{"formula": "trigonal CdZnSe2", "sg": "P3m1, No. 156", "xc": "optB88-vdW", "average volume per atom [A^3/atom]": 27.0}
{"formula": "rhombohedral Ti4C3", "sg": "R3m, No. 160", "case": "uniaxially strained by -1% along [0001]", "xc": "MEAM (force field)", "remark": "doubtful: it relaxed to a cell whose proportions differ from the given one's by over 8%", "average volume per atom [A^3/atom]": 11.9}
{"formula": "monoclinic HfSnSiGeO8", "sg": "Cm, No. 8", "xc": "MACE-MPA-0 (machine-learned potential)", "average volume per atom [A^3/atom]": 12.0}
{"formula": "B2 NiZn", "xc": "DFT (PBE)", "average volume per atom [A^3/atom]": 12.1, "measured": "volume 12.30 Å³/atom (diffraction)"}